cubic La2Zr2O7 (Fd-3m, No. 227) was studied in PBE0, where its bulk modulus equals 172 GPa. When it is measured, the bulk modulus is 171 GPa (pyrochlore, 298 K, value for fully dense material, ultrasonic pulse-echo). cubic Sc2O3 (Ia-3, No. 206) was studied in DFT-LDA, where its bulk modulus equals 194 GPa. In the lab, it shows a bulk modulus of 198 GPa (single crystal, equation of state).